Simulation summary

NiAs-type chromium monoselenide (space group P6_3/mmc)
functional: r2SCAN+rVV10
remark: not the ground state
N(E) within ~0.2 eV of EF: 0.355 states/eV per atom
average vF: 3.430 10⁵ m/s
spin polarisation in the vicinity of the Fermi level: 97.36 %
highest spin magnetic moment among all atomic sites: 3.843 Bohr magnetons
experimental value: ordered moment = 2.9 μB (powder, for Cr, in the basal plane, neutron diffraction)

VZn2 (space group P6/mmm)
functional: LDA
remark: not the ground state; doubtful
N(E) within ~0.2 eV of EF: 0.773 states/eV per atom
average vF: 2.062 10⁵ m/s

tetragonal W2AlSi3 (space group P4mm)
functional: LDA
N(E) within ~0.2 eV of EF: 0.345 states/eV per atom

hexagonal KInSi (space group P-6m2), on the lattice of KGaSi
functional: PBEsol
N(E) within ~0.2 eV of EF: 0.205 states/eV per atom
average vF: 3.702 10⁵ m/s

tetragonal LaTiBN (space group P4/nmm), on the lattice of LaRuBN
functional: HSE06
N(E) within ~0.2 eV of EF: 0.421 states/eV per atom

tetragonal Nb2Se (space group P4/nmm)
functional: r2SCAN+D3(BJ)
N(E) within ~0.2 eV of EF: 0.549 states/eV per atom

cubic TiCr2 (space group Fd-3m), +3.38% shear strain between [001] and [110]
functional: PBEsol
N(E) within ~0.2 eV of EF: 0.542 states/eV per atom
total energy per atom referenced to zero strain: 3.725 meV/atom
τ: 2.794 GPa

trigonal MgYIr2Ga2 (space group P-3m1), +2% biaxial strain in the (0001) plane, other dimensions held
functional: HSE06
N(E) within ~0.2 eV of EF: 0.177 states/eV per atom
total energy per atom referenced to zero strain: 15.28 meV/atom
direction-averaged in-plane stress σip (positive for tension): 6.590 GPa

orthorhombic Mn4GaAl (space group Cmmm)
functional: HSE06
N(E) within ~0.2 eV of EF: 0.556 states/eV per atom

tetragonal TaNi2Si2 (space group I4/mmm), on the lattice of HfNi2Si2
functional: vdW-DF2
N(E) within ~0.2 eV of EF: 0.523 states/eV per atom

trigonal Zr2Te (space group P-3m1)
functional: WC
N(E) within ~0.2 eV of EF: 0.458 states/eV per atom
average vF: 2.103 10⁵ m/s

rhombohedral Ti2W3 (space group R-3m), +2% biaxial strain in the (0001) plane
functional: PBEsol
N(E) within ~0.2 eV of EF: 1.177 states/eV per atom
total energy per atom referenced to zero strain: 12.69 meV/atom
direction-averaged in-plane stress σip (positive for tension): 6.390 GPa

orthorhombic Ti2VSi3 (space group Amm2), +1.6% biaxial strain in the (100) plane, other dimensions held
functional: r2SCAN
N(E) within ~0.2 eV of EF: 0.591 states/eV per atom
total energy per atom referenced to zero strain: 6.982 meV/atom
direction-averaged in-plane stress σip (positive for tension): 4.803 GPa

Ti5WAu2 (space group P-4m2)
functional: LDA
N(E) within ~0.2 eV of EF: 0.731 states/eV per atom

fcc palladium, -0.8% biaxial strain in the (110) plane
functional: r2SCAN
N(E) within ~0.2 eV of EF: 2.136 states/eV per atom
average vF: 2.938 10⁵ m/s
Drude ħω_p (rms average over x, y and z): 7.348 eV
mean ρ0 × λ over crystal directions: 4.414 10⁻¹⁶ Ω m²
total energy per atom referenced to zero strain: 1.198 meV/atom
direction-averaged in-plane stress σip (positive for tension): -1.713 GPa
experimental value: unstrained Pd (Fm-3m): plasma energy = 6.5 eV (crystalline, Drude range up to 0.16 eV, damping 0.16 eV, optical)

tetragonal SnSiP2 (space group I-42d)
functional: SCAN+rVV10
N(E) within ~0.2 eV of EF: 0.113 states/eV per atom